Calculated properties

| crystal | space group | system | method | cell volume per atom [Å3/atom] | expt. |
|---|---|---|---|---|---|
| orthorhombic Cs2Ta(O2)ClF4 | Cmc21 | - | r2SCAN+rVV10 | 21 | - |
| cubic MgFeRh2 | Fm-3m | - | DFT-r2SCAN | 14 | - |
| trigonal Nb2Re | P-3m1 | - | DFT-r2SCAN | 17 | - |
| rhombohedral TiVMoN3 | R3 | - | DFT-r2SCAN | 9 | - |
| triclinic Rb6In2NHS5 | P1 | - | r2SCAN+rVV10 | 29 | - |
| monoclinic Ga9Sb2IO20F4 | C2/m | - | optB86b-vdW | 11 | - |
| R-phase bismuth ferrite | - | - | DFT-r2SCAN | 12 | volume = 12.48 Å³/atom (diffraction) |
| triclinic Cu11Hg6ZnSn5BTe24 | P1 | - | DFT-r2SCAN | 30 | - |
| Ga11AlO18 | P3 | - | DFT-r2SCAN | 10 | - |
| ZrTaC2 | R-3m | - | DFT-PBEsol | 12 | - |
| tetragonal Fe2Al3 | I4/mmm | nonmagnetic calculation | DFT-r2SCAN | 12 | - |
| hexagonal La3MgAlS7 | P63 | - | r2SCAN+rVV10 | 23 | - |
| orthorhombic ZnH(OH) | Pnma | - | DFT-r2SCAN | 10 | - |
| orthorhombic TiTaAuB | Cmcm | - | DFT-PBEsol | 14 | - |
| tetragonal TaW2Sn | P4/nmm | - | DFT-r2SCAN | 19 | - |
| trigonal ZnCl2 (zinc chloride) | P-3m1 | - | DFT-r2SCAN | 22 | ZnCl2 (P21/c): volume = 25.33 Å³/atom (diffraction) |